DFT results

Crystal & Space group & Case & Theory & Remark & Result & observed \\
\hline
TiAl2 & Cmmm & - & optB88-vdW & - & density of states within about 0.4 eV of the Fermi level 0.475 states/eV per atom & - \\
CaAsH & R3m & - & SCAN+rVV10 & - & energy of formation -0.80 eV/atom & - \\
CrIr & Pmma & - & PBEsol+DMFT & - & largest lasting moment of a d shell in the paramagnet 0.310 μB; largest instantaneous moment of a d shell 2.040 μB; mass enhancement of the quasiparticles 1.281 & - \\
RhSnPb & Pba2 & 2 + 2 superlattice & MACE-MPA-0 (machine-learned potential) & - & bulk modulus 80 GPa & - \\
AuPO2 & Pm & - & rev-vdW-DF2 & doubtful: the gap is so narrow that the bands may be crossed or inverted & calculated band gap 0.10 eV & - \\
zinc-blende BP & - & - & DFT (r2SCAN) & - & volume 11.6 Å³/atom & volume 11.77 Å³/atom (diffraction) \\
ordered Ba2Zn0.5Cd0.5 & P4/mmm & 1 + 1 superlattice & DFT-PBEsol & - & energy of formation -0.17 eV/atom & - \\
BaSr2TeSeS & P1 & 2 + 2 superlattice & DFT (r2SCAN) & - & energy of formation -2.26 eV/atom & - \\
BaSrCaMg & Pmm2 & 3 + 3 superlattice & MACE-MPA-0 (machine-learned potential) & - & shear modulus (Hill average) 8.83 GPa; Young's modulus (Hill average) 22.36 GPa; Poisson's ratio (Hill average) 0.266; longitudinal speed of sound in a polycrystal 3.207 km/s; transverse speed of sound in a polycrystal 1.810 km/s; elastic Debye temperature 169.1 K & - \\
HfTiS4 & P-3m1 & 4 + 4 superlattice & r2SCAN+D3(BJ) & - & mean electron mass 1.09 m_e & - \\
AgAu6In & P-6m2 & - & DFT (r2SCAN) & - & energy of formation -0.11 eV/atom & - \\
3C-AlN & - & - & DFT (r2SCAN) & - & bulk modulus 212 GPa & AlN (wurtzite, P63mc): bulk modulus 207.9 GPa \\
Sn2ZnCdTe4 & P3m1 & 1 + 1 superlattice & optPBE-vdW & - & energy of formation -0.24 eV/atom & - \\
CsCl-type RhIn & - & - & PBEsol+DMFT & - & largest lasting moment of a d shell in the paramagnet 0.082 μB; largest instantaneous moment of a d shell 1.143 μB; mass enhancement of the quasiparticles 1.146 & - \\
NaAgCdSe2 & P3m1 & - & TPSS & - & volume 24.6 Å³/atom & - \\
Ta2Pd5Ir5 & P2/m & 1 + 1 superlattice & DFT (r2SCAN) & - & density 17.27 g/cm³; mean distance to the nearest neighbour 2.726 Å; lattice constant a 5.516 Å; lattice constant b 3.893 Å; lattice constant c 8.743 Å; β of the conventional cell 108.2 ° & - \\
rutile-type CaBr2 & P42/mnm & - & DFT-PBEsol & - & mean electronic relative permittivity 3.246; long-wavelength refractive index (mean over directions) 1.802; birefringence (extraordinary less ordinary index) 0.028 & - \\
spinel TiS2 & - & - & hybrid DFT (HSE06) & - & calculated band gap 0.25 eV & TiS2 (C6, P-3m1): optical gap 0.7 eV (298 K, Ti1+xS2, x near 0) \\
VCrW6 & Pmmm & 1 + 1 superlattice & DFT (r2SCAN) & - & density 16.59 g/cm³; mean distance to the nearest neighbour 2.680 Å; lattice constant a 3.118 Å; lattice constant b 4.412 Å; lattice constant c 8.774 Å; mean distance from V to its 8 nearest neighbours 2.696 Å & - \\
PtPdFe3 & I4mm & - & hybrid DFT (HSE06) & doubtful: it includes the strain energy of another functional's geometry & energy of formation -0.23 eV/atom & - \\
Cu2Al3 & P-3m1 & - & EAM (force field) & - & volume 16.0 Å³/atom & - \\
Li2PbPH & Cmcm & - & DFT (LDA) & - & density of states within about 0.4 eV of the Fermi level 0.136 states/eV per atom & - \\
chalcopyrite AgAlS2 & - & - & hybrid DFT (HSE06) & - & calculated band gap 3.17 eV & band gap 3.19 eV (the energy of the direct band-edge exciton, at 300 K, by thermoreflectance spectroscopy, on a single crystal) \\
CrMoO4 & R3m & 1 + 1 superlattice & r2SCAN+rVV10 & - & density of states within about 0.4 eV of the Fermi level 0.133 states/eV per atom & - \\
MnRuAs2P2 & P2/m & 1 + 1 superlattice & PET-OMat-S (machine-learned potential) & - & bulk modulus 166 GPa & - \\
CsRbCaMgSb2 & Pmm2 & 1 + 1 superlattice & DFT-PBEsol & - & transverse speed of sound in a polycrystal 1.675 km/s; elastic Debye temperature 165.8 K & - \\
Mg4Ru2CuAg & P4/mmm & 1 + 1 superlattice & HSE12s & - & volume 15.5 Å³/atom & - \\
KNaNbCl2Br4 & C2/m & 2 + 2 superlattice & DFT-PBEsol & - & energy of formation -1.42 eV/atom & - \\
YSiGe & P6/mmm & 2 + 2 superlattice & HSE12s & - & calculated band gap 0.00 eV & - \\
cubic perovskite SrNbO3 & Pm-3m & - & DFT (r2SCAN) & - & volume 13.2 Å³/atom & SrNbO3 (Pnma): volume 13.07 Å³/atom (diffraction) \\
Ba2SrMgSe2S2 & P2/m & 2 + 2 superlattice & hybrid DFT (HSE06) & - & mean distance from S to its 6 nearest neighbours 3.044 Å; mean distance from Se to its 6 nearest neighbours 3.118 Å & - \\
ordered Hf0.5Zr0.25Ti0.25Si & Pm & - & DFT (r2SCAN) & - & volume 16.6 Å³/atom & - \\